Computed values

formula  system  method  calculated largest E_g near the Fermi energy [eV]  calculated energy separation between the highest filled and lowest empty states [eV]  experimental value
hexagonal cesium magnesium trichloride  neutral point defect V_Cl, cell size N_atoms = 30  LDA  3.824  0.000  undoped CsMgCl3 (P63/mmc): band gap 8.5 eV